DFT results

monoclinic SnGa4S7 (Pc) by r2SCANh => calculated band gap 3.30 eV; vs observed: band gap = 3.1 eV
rock-salt NiO by PBE0 => volume 9.1 Å³/atom; vs observed: volume = 9.11 Å³/atom (diffraction)
Pb5S2I6 (C2/m) by rVV10 => volume 37.0 Å³/atom; vs observed: volume = 35.26 Å³/atom (diffraction)
rock-salt NaCl (Fm-3m) by vdW-DF-cx => bulk modulus 24 GPa; vs observed: bulk modulus = 25 GPa (rocksalt, adiabatic)